DFT results

SevenNet-0 (machine-learned potential) run on GaSiO3 (space group P-31m) finished: Hill shear modulus = 52.83 GPa, Hill Young's modulus E_H = 137.6 GPa, stiffness matrix element C11 = 225.7 GPa, stiffness matrix element C12 = 84.63 GPa, stiffness matrix element C13 = 53.94 GPa, stiffness matrix element C33 = 210.1 GPa
GGA-PBEsol run on MgO (space group I4/m) finished: cell volume per atom = 14.2 Å³ per atom; vs measured: MgO (Fm-3m): volume 9.33 Å³/atom (298 K, diffraction)
r²SCAN run on Ga2Al2Te3SSe2 (space group P1) finished: avg. distance from Te to its 2 NNs = 2.606 Å
rSCAN run on LaPt (space group P6_3/mmc) finished: N(E) within ~0.2 eV of E_F = 0.539 states/eV per atom, average Fermi velocity = 5.512 10⁵ m/s
r²SCAN run on RbPbIrH6 (space group P3m1), constrained to the CsPbIrH6 lattice finished: static ε_r = 19.3
WC run on wurtzite BAs (space group P6_3mc) (remark: doubtful: it includes the strain energy of another functional's geometry) finished: relative energy vs. the sphalerite-type polymorph = 7.96 meV atom⁻¹
BEEF-vdW run on ZnAsS (space group Pmn2_1) (remark: doubtful: it relaxed to a cell whose proportions differ from the given one's by over 8%) finished: cell volume per atom = 20.8 Å³ per atom
MACE-MPA-0 (machine-learned potential) run on NbVMoO8 (space group Cm) finished: maximum phonon frequency at Γ (simulation cell) = 950.1 cm^-1
PBE0 run on B5N3PAs (space group Imm2) finished: computed electronic band gap = 2.06 eV
GGA-PBEsol run on SrAuSb (space group P-6m2) finished: N(E) within ~0.2 eV of E_F = 0.287 states/eV per atom, average Fermi velocity = 4.292 10⁵ m/s, Hill shear modulus = 26.34 GPa, Hill Young's modulus E_H = 68.15 GPa, stiffness matrix element C11 = 126.9 GPa, stiffness matrix element C12 = 68.66 GPa
r²SCAN run on Sn3Ge3SeSTe4 (space group Cm) (remark: doubtful) finished: conduction-band effective mass = 0.25 m_e
HSE run on BaCdS2 (space group R-3m) finished: computed min. direct gap = 3.600 eV
GGA-PBEsol run on Co2Sn3Ge (space group Pn-3m) finished: formation energy per atom = -0.11 eV per atom
HSE run on RbLiI2O6 (space group Pm) finished: formation energy per atom = -0.84 eV per atom
GGA-PBEsol run on K2CuIrH6 (space group P-3m1) finished: computed electronic band gap = 1.72 eV
optB86b-vdW run on Cu2GeS3 (space group Imm2) finished: N(E) within ~0.4 eV of E_F = 0.135 states/eV per atom
SevenNet-l3i5 (machine-learned potential) run on RhCu2In (space group P4/mmm) finished: bulk modulus K = 130 GPa
HSE run on Ru3ZnGa2 (space group P4/mmm) finished: N(E) within ~0.2 eV of E_F = 0.874 states/eV per atom, Hill shear modulus = 82.15 GPa, Hill Young's modulus E_H = 218.4 GPa, stiffness matrix element C11 = 268.1 GPa, stiffness matrix element C12 = 198.3 GPa, stiffness matrix element C13 = 180.3 GPa
HSE run on Hf2Nb2CN3 (space group P4mm) finished: N(E) within ~0.2 eV of E_F = 0.274 states/eV per atom
MACE-MPA-0 (machine-learned potential) run on Mn2Hg2STe3 (space group R3m) finished: cell volume per atom = 32.5 Å³ per atom
LDA (VWN) run on Zr4CN (space group Cmmm) finished: computed electronic band gap = 0.00 eV
HSE12s run on TaRhPt (space group P6_3/mmc) finished: softest optical mode frequency at q = 0 (negative if unstable) = 76.91 cm^-1
r²SCAN run on MgNiTh2N4 (space group Pmm2), +3% shear strain between [001] and [100] finished: softest optical mode frequency at q = 0 (negative if unstable) = 57.82 cm^-1
DFT-LDA run on AgIn2NiBiSb (space group C2) finished: cell volume per atom = 20.9 Å³ per atom
r²SCAN run on PdAgO2 (space group Pmmm) finished: N(E) within ~0.2 eV of E_F = 0.398 states/eV per atom, average Fermi velocity = 3.404 10⁵ m/s
MACE-MPA-0 (machine-learned potential) run on MgSiAs2 (space group Pna2_1) finished: Hill shear modulus = 23.51 GPa, Hill Young's modulus E_H = 63.03 GPa, Poisson's ratio (Hill) = 0.341, longitudinal acoustic velocity (polycrystalline average) = 5.300 km/s, polycrystalline transverse sound velocity = 2.607 km/s, Debye temperature from elastic constants = 301.0 K
PET-MAD-S 1.6 (machine-learned potential) run on BaAuGa2Al (space group I-4m2) finished: formation energy per atom = -0.55 eV per atom
r²SCAN run on CO2 (space group C2), -3% biaxial strain in the (001) plane, other dimensions held finished: E_strain = 19.11 meV atom⁻¹, average in-plane stress (σ_xx + σ_yy)/2 (tensile > 0) = -11.82 GPa
GGA-PBEsol run on InBPSb (space group R3m) (remark: doubtful) finished: ε_∞ (isotropic average) = 13.67, orientationally averaged refractive index in the long-wavelength limit = 3.697
GGA-PBEsol run on NaRb2TlF6 (space group R-3), -0.75% (0001) biaxial strain (remark: without LO-TO splitting) finished: top zone-centre optical mode = 467 cm^-1
HSE run on AgTaCl6 (space group R-3), -0.75% (0001) biaxial strain finished: computed min. direct gap = 3.331 eV
GGA-PBEsol run on ZnGa2O4 (space group Imma) finished: bulk modulus K = 195 GPa; vs measured: ZnGa2O4 (spinel, Fd-3m): bulk modulus 233 GPa